First-principles data

formula & theory & V/N [Å³/atom] & expt. \\
\hline
t-Te & r2SCAN+rVV10 & 34 & volume 33.99 Å³/atom (diffraction) \\